DFT (r2SCAN) gives trigonal Li$_{2}$TeF$_{6}$ in P-31c, trigonal a cell volume per atom of 11.6 Å³ per atom. hybrid DFT (HSE06) gives trigonal SnIn$_{2}$STe$_{2}$ in P3m1, trigonal (remark: doubtful: it relaxed to a cell whose proportions differ from the given one's by over 8%) a cell volume per atom of 29.3 Å³ per atom. hybrid DFT (HSE06) gives triclinic Pt$_{3}$PdSi$_{4}$ in P-1, triclinic (under uniaxial strain of -1.5% in the [100] direction) a cell volume per atom of 14.7 Å³ per atom. PET-MAD-S 1.6 (machine-learned potential) predicts that monoclinic ZnAg$_{2}$SiS$_{4}$ in Pc, monoclinic (under 1.5 GPa pressure) has a cell volume per atom of 20.4 Å³ per atom. DFT (r2SCAN) predicts that PrMo2Si2C in P4/mmm (-2.25% biaxial strain in the (001) plane) has a cell volume per atom of 15.7 Å³ per atom. As measured, unstrained PrMo2Si2C (P4/mmm) has a volume of 16.01 Å³/atom (295 K, diffraction). DFT (r2SCAN) predicts that Sn5C4O in Immm (+3% biaxial strain in the (001) plane) has a cell volume per atom of 14.5 Å³ per atom. WC predicts that rhombohedral SnAu in R-3m, rhombohedral has a cell volume per atom of 22.5 Å³ per atom. In the lab, SnAu (P63/mmc) shows a volume of 22.35 Å³/atom (diffraction). DFT (PBEsol) gives orthorhombic Ir$_{10}$TiTa in Pmmm, orthorhombic (-1% equibiaxial strain in (001)) a cell volume per atom of 14.1 Å³ per atom. PET-OMat-S (machine-learned potential) predicts that tetragonal CoNb$_{4}$P in P4/mcc, tetragonal has a cell volume per atom of 15.9 Å³ per atom. When it is measured, the volume is 15.58 Å³/atom (diffraction). rev-vdW-DF2 predicts that monoclinic V$_{2}$SnS$_{6}$ in C2/m, monoclinic (AFM, alternating (010) planes) has a cell volume per atom of 19.2 Å³ per atom. DFT (PBEsol) gives rhombohedral NiLaO$_{3}$ (under uniaxial strain of +2.4% in the [1-100] direction) a cell volume per atom of 11.0 Å³ per atom. Experiment gives unstrained NiLaO3 (R-3c) a volume of 11.25 Å³/atom (diffraction). DFT (LDA) gives hexagonal NiLa in P6$_{3}$/mmc, hexagonal a cell volume per atom of 21.3 Å³ per atom.